First-principles data

Calculations on KLiTl3Lu3Cd3ZnMn2S13 (#156) with r2SCAN yield a volume per atom of 23.8 Å3/atom.
With PBEsol, we obtain for Nb4Si (#11) a volume per atom of 16.8 Å3/atom.
Calculations on CaFeScO4 (#26) with r²SCAN+U yield a volume per atom of 11.2 Å3/atom.
With r²SCANh, we obtain for ordered Zr0.5Ti0.5F3 (#225) a volume per atom of 17.4 Å3/atom. Measurements on Zr0.5Ti0.5F3 (Fm-3m) find a volume of 17.29 Å³/atom (diffraction).